Simulation summary

HSE03 gives silver aluminium sulfide [P3m1] a V/N of 18.4 Å³/atom. Experimentally, it has a volume of 18.14 Å³/atom (diffraction).
SCAN predicts that B3 Os2 [P6₃/mmc] has a V/N of 9.5 Å³/atom.
PET-OMat-S (machine-learned potential) predicts that CaTiPt2Sn [I-4m2] has a V/N of 21.1 Å³/atom.
DFT-LDA gives Cd1 Si2 Sr1 Zn2 [P3̄m1] a V/N of 19.1 Å³/atom.
vdW-DF3-opt2 gives Al2 Rh1 Ru2 Ti1 [Cmmm] a V/N of 13.7 Å³/atom.
vdW-DF3-opt1 predicts that Hg1 S2 Zn1 [Pna2₁] has a V/N of 22.3 Å³/atom.
hybrid DFT (HSE06) predicts that Mo2 W1 [P1̄] (biaxial ε_∥ = +3%, (010) plane) has a V/N of 16.1 Å³/atom.
DFT (PBEsol) predicts that Ag3 Li1 Ru2 Sc6 [I4mm] has a V/N of 18.2 Å³/atom.